crystal  symmetry  case  method  remark  result  measured
β-quartz GeO<sub>2</sub>  -  -  r²SCAN  -  cell volume per atom 16.4 A^3/atom  GeO2 (P42/mnm): volume = 9.26 Å³/atom (diffraction)
W2Se3Te  P3m1  neutral Se-on-W antisite (next to 3 Se and 3 Te), 24-atom cell, from the pure elements  PET-OMAD-S (machine-learned potential)  doubtful: it includes the strain energy of another functional's geometry  formation energy 3.06 eV  -
HfZrSeS3  -  sheet  HSE06  -  electron affinity (EA) 5.04 eV  -
CeAuSb<sub>2</sub>  P4/nmm, no. 129  -  GGA-PBEsol  -  cell volume per atom 23.8 A^3/atom  -